## ZrSeTe (space group R3m), sheet, 1 layer
PW91 results
remark: doubtful
electron affinity: 5.3 eV

## AlSb (space group F-43m), (110) surface, 8.8 Å film
DFT (LDA) results
electron affinity: 4.3 eV
experiment: electron affinity = 3.65 eV (single crystal, (110) face, photoelectric threshold minus gap)

## (100) columbite TiO2 surface, 6.9 Å film
revPBE results
electron affinity: 5.1 eV
experiment: TiO2 (phase not stated): electron affinity = 4.1 eV

## (0001) Na3As-type Na3P surface, 13.2 Å film
DFT-PBEsol results
electron affinity: 2.2 eV

## ZnBr2, two-dimensional crystal
DFT-HSE06 results
electron affinity: 3.1 eV

## HfS2 (space group P63/mmc), sheet, 2 layers
DFT-r2SCAN results
electron affinity: 5.9 eV

## (010) orthorhombic Ag2SO4 surface, 8.5 Å film
DFT-PBEsol results
electron affinity: 4.9 eV

## rhombohedral Pt3SeS5 (space group R3), two-dimensional crystal, 2 layers
PBE+D3(BJ) results
remark: doubtful
electron affinity: 5.0 eV

## (110) zincblende ZnSe surface, 4.0 Å film
HSE06@PBE results
electron affinity: 3.1 eV
experiment: electron affinity = 4.12 eV ((110) face, photoemission ionisation energy minus band gap)

## ordered CrOBr0.5Cl0.5, two-dimensional crystal
PBE+U results
electron affinity: 4.8 eV

## (110) B3 AlAs surface, 4.1 Å film
DFT-PBEsol results
electron affinity: 3.8 eV
experiment: AlAs (F-43m): electron affinity = 3.5 eV (approximate value)

## ordered In0.75Ga0.25Se0.75Te0.125S0.125, two-dimensional crystal
DFT-PBEsol results
remark: doubtful
electron affinity: 4.2 eV

## WSSe (space group P-3m1), sheet, 2 layers
DFT (LDA) results
electron affinity: 3.7 eV

## ordered HfPtSe0.5S3.5, two-dimensional crystal
DFT-HSE06 results
remark: doubtful
electron affinity: 4.7 eV

## (010) orthorhombic CsPbBr3 surface (space group Pnma), 9.1 Å film
optB88-vdW results
electron affinity: 2.6 eV

## hexagonal BP (space group P63/mmc), two-dimensional crystal, 3 layers
rVV10 results
electron affinity: 4.9 eV

## AlNO4 (space group P21), (100) surface, 3.9 Å film
PBE0@PBE results
electron affinity: 1.8 eV

## HgSO4 (space group Pmn21), sheet, 2 layers
revPBE+D3(BJ) results
electron affinity: 5.1 eV

## Ga2TeSe (space group P63mc), sheet, 1 layer
PBE+D3 results
remark: doubtful
electron affinity: 3.8 eV

## (110) chalcopyrite MgSiAs2 surface, 6.3 Å film
r2SCAN+rVV10 results
electron affinity: 4.7 eV

## (010) monoclinic ordered Sc0.6In0.2Al0.2N surface (space group Cm), 8.9 Å film
DFT-PBEsol results
electron affinity: 2.6 eV

## trigonal WSeTe (space group P-3m1), two-dimensional crystal, 2 layers
HSE06@PBE results
electron affinity: 3.0 eV

## InAl2P3, slab cut parallel to the (010) plane, about 12 Å thick ({110} on the underlying cubic axes)
HSE06@PBE results
electron affinity: 4.2 eV

## AlBN2, (11-20) film, about 7 Å thick ({110} on the underlying cubic axes), with Sb for the outermost Al
DFT-PBEsol results
electron affinity: 3.0 eV